## CdCl3H3O in #62
r2SCAN+rVV10 results
bulk modulus B0: 16 GPa

## Fr2KGdF6 in P-1
r2SCAN meta-GGA results
average Bader charge of Fr: 0.93 e
average Bader charge of K: 0.89 e
average Bader charge of Gd: 2.29 e
average Bader charge of F: -0.84 e

## HfPd2 in #63
r2SCAN meta-GGA results
resistivity–mean free path product along the worst axis: 55.2 ×10⁻¹⁶ Ω m²

## Nb5NiRu6 in #71
r2SCAN meta-GGA results
average volume of niobium atoms by Bader partitioning: 12.8 Å^3
average volume of nickel atoms by Bader partitioning: 12.7 Å^3
average volume of ruthenium atoms by Bader partitioning: 17.7 Å^3

## Cs2VI5 in Fmm2
r2SCAN+U+rVV10 results
cesium electric field gradient (Vzz): 2.73 ×10²¹ V/m²
cesium electric field gradient (EFG) asymmetry parameter: 0.41
absolute value of eQV_zz/h at the cesium nucleus: 0.226 MHz
maximum cesium nuclear quadrupole resonance (NQR) frequency: 0.048 MHz
vanadium electric field gradient (Vzz): -10.2 ×10²¹ V/m²
vanadium electric field gradient (EFG) asymmetry parameter: 0.66

## C2H10Br2N4OS2 in #13
r2SCAN+rVV10 results
volume per atom: 12.2 Å³/atom
experiment: volume = 12.67 Å³/atom (130 K, diffraction)

## CoTa4Te4 in Pbam
r2SCAN+rVV10 results
electron occupation of the 3d subshell per cobalt atom: 7.7
cobalt 3d band centre (filled states only, Fermi level at zero): -2.74 eV
electron occupation of the 5d subshell per tantalum atom: 4.1
tantalum 5d band centre (filled states only, Fermi level at zero): -2.76 eV
electron occupation of the 5s subshell per tellurium atom: 1.8
tellurium 5s band centre (filled states only, Fermi level at zero): -11.53 eV

## Hf4AlGe in I422
r2SCAN meta-GGA results
free-carrier plasma energy without interband screening: 3.15 eV
smallest principal value of unscreened ħω_p: 2.80 eV
energy of the lowest plasmon mode: 17.02 eV
solar-weighted absorptance of an optically thick sample: 47 %
visible light transmission (VLT) through a 10 nm film: 29 %
hyperbolic bandwidth: 0.00 eV

## TcC4H6S4 in #12
r2SCAN+rVV10 results
occupied S 3p band center relative to the valence band maximum: -3.30 eV

## AgPd4 in #71
r2SCAN meta-GGA results
ΔEf: -0.01 eV/atom

## LaPd5Sn2 in #71
r2SCAN meta-GGA results
ΔEf: -0.62 eV/atom

## Se2Tb2Te in #71
r2SCAN+rVV10 shifted to the HSE06 gap results
remark: 4f levels left out
computed excess of the optical onset over the energy gap: 0.46 eV
lowest photon energy with direct absorption coefficient α_dir ≥ 10 μm⁻¹: 2.74 eV
direct absorption coefficient at 589 nm: 0.00 per μm
maximum theoretical PV efficiency for a 0.5-micrometer-thick absorber (direct absorption only): 9.5 %

## PdPtF6 in R-3
r2SCAN meta-GGA results
magnetic Curie temperature: 51 K
mean-field critical temperature: 60 K
asymptotic Curie temperature: 60 K
bandwidth of spin-wave excitations: 25 meV
spin-wave stiffness coefficient: 111 meV Å²
exchange stiffness A: 0.85 pJ/m
experiment: Curie temperature = 25 K, Curie-Weiss temperature = 22 K (LiSbF6 type)

## CuGa2V in #123
r2SCAN meta-GGA results
shear modulus G: 83.4 GPa
Young's modulus of elasticity: 207 GPa
Poisson's coefficient ν: 0.24
mass density: 7.82 g/cm³
bulk modulus −V(∂P/∂V): 132 GPa
elastic anisotropy (universal index): 0.14

## AlN2Ti4 in #63
r2SCAN meta-GGA results
average Bader charge of Ti: 1.27 e
average Bader charge of Al: -1.27 e
average Bader charge of N: -1.90 e

## FeO8P2Ti in #1
r2SCAN+U results
bulk modulus B0: 133 GPa

## Ba2InPmS5 in #36
r2SCAN+rVV10 results
effective hole mass parallel to b: 0.53 m_e
m*h,a: 3.1 m_e
c-axis hole mass mh,c: 3.3 m_e

## Na5Y4Si4O16F in I-4
r2SCAN meta-GGA results
B/G ratio: 2.13
longitudinal sound velocity: 6.91 km/s
transverse elastic wave velocity vt: 3.72 km/s
mean acoustic wave velocity: 4.15 km/s
θ_Debye: 539 K
κ_min: 1.5 W/(m·K)

## ScZn4Ga in P6/mmm
r2SCAN meta-GGA results
Sc 3d PDOS at EF (states/eV/Sc atom): 0.81
Zn 3d PDOS at EF (states/eV/Zn atom): 0.010
Ga 4s PDOS at EF (states/eV/Ga atom): 0.061
Ga 4p PDOS at EF (states/eV/Ga atom): 0.29

## CsCuScF6 in Imma
r2SCAN meta-GGA results
ΔEf: -3.21 eV/atom

## Cs3F6Mo in #139
r2SCAN+U results
NN Mo–F separation: 2.05 Å
NN Cs–F separation: 2.86 Å

## yttrium nickel borocarbide (YNi2B2C) in #139
r2SCAN meta-GGA results
Y 4d PDOS at EF (states/eV/Y atom): 0.57
Ni 3d PDOS at EF (states/eV/Ni atom): 0.82
B 2p PDOS at EF (states/eV/B atom): 0.26
C 2p PDOS at EF (states/eV/C atom): 0.10

## Ba5P in #123
r2SCAN meta-GGA results
g(EF): 0.48 per eV per atom

## C15Os5Tb12 in #189
r2SCAN meta-GGA results
electron occupation of the 5d subshell per terbium atom: 2.0
terbium 5d band centre (filled states only, Fermi level at zero): -3.28 eV
electron occupation of the 5d subshell per osmium atom: 6.6
osmium 5d band centre (filled states only, Fermi level at zero): -3.76 eV
electron occupation of the 2p subshell per carbon atom: 3.2
carbon 2p band centre (filled states only, Fermi level at zero): -4.03 eV